{"formula": "alpha-quartz silica", "sg": "P3221, no. 154", "case": "-3% biaxial strain in the (0001) plane, other dimensions held", "xc": "revPBE", "calculated minimum direct band gap [eV]": 6.143, "experiment": "unstrained SiO2 (P42/mnm): optical gap = 8.75 eV (single crystal, 290 K, optical absorption threshold)"}
{"formula": "Sc3In2N5", "sg": "R-3m, no. 166", "case": "-0.75% biaxial strain in the (0001) plane", "xc": "PBE", "wavenumber of the lowest-lying optical phonon at the Brillouin zone centre (negative if imaginary) [cm⁻¹]": 80.72}
{"formula": "ZrTiS4", "sg": "I-4m2, no. 119", "case": "+2% biaxial strain in the (110) plane", "xc": "PBEsol", "strain energy E_s [meV/atom]": 3.381, "average in-plane stress (σ_xx + σ_yy)/2 (tensile > 0) [GPa]": 1.373}
{"formula": "Co2PtNi", "sg": "P4/mmm, no. 123", "xc": "EAM (force field)", "K_0 [GPa]": 198}
{"formula": "RbNaFeO2", "sg": "C2/c, no. 15", "xc": "PBE+U", "mean atomic volume [Å^3/atom]": 17}
{"formula": "Li5PS4Cl2", "sg": "Amm2, no. 38", "case": "+1% biaxial strain in the (001) plane", "xc": "PBEsol", "remark": "doubtful", "harmonic mean of the directional hole effective masses [m_0]": 1.466}
{"formula": "LiMg2", "sg": "P-3m1", "xc": "PET-OMat-S (machine-learned potential)", "K_0 [GPa]": 26}
{"formula": "BaCuGaP2", "sg": "I-4m2", "case": "-0.5% uniaxial strain along [100]", "xc": "PBEsol", "strain energy E_s [meV/atom]": 0.283}
{"formula": "Au3AgIn", "sg": "P3m1, no. 156", "case": "+1% biaxial strain in the (0001) plane", "xc": "PBE+D3", "mean atomic volume [Å^3/atom]": 21}
{"formula": "In2AlP3", "sg": "P3m1, no. 156", "xc": "LDA", "elastic modulus C33 [GPa]": 145.2, "elastic modulus C44 [GPa]": 33.18, "polycrystalline Poisson's ratio ν (Hill average)": 0.286, "estimated Vickers hardness (empirical correlation) [GPa]": 5.721, "polycrystalline longitudinal sound velocity [km s⁻¹]": 5.510, "polycrystalline shear wave velocity [km s⁻¹]": 3.014}
{"formula": "Al3AsSb2", "sg": "P3m1, no. 156", "case": "-3% uniaxial strain along [11-20]", "xc": "PET-OMat-S (machine-learned potential)", "strain energy E_s [meV/atom]": 6.756, "tension-positive uniaxial stress [GPa]": -2.598}
{"formula": "CsCuO2", "sg": "Cmcm, no. 63", "case": "+1.5% biaxial strain in the (001) plane", "xc": "PBEsol", "remark": "doubtful", "low-frequency dielectric constant": 8}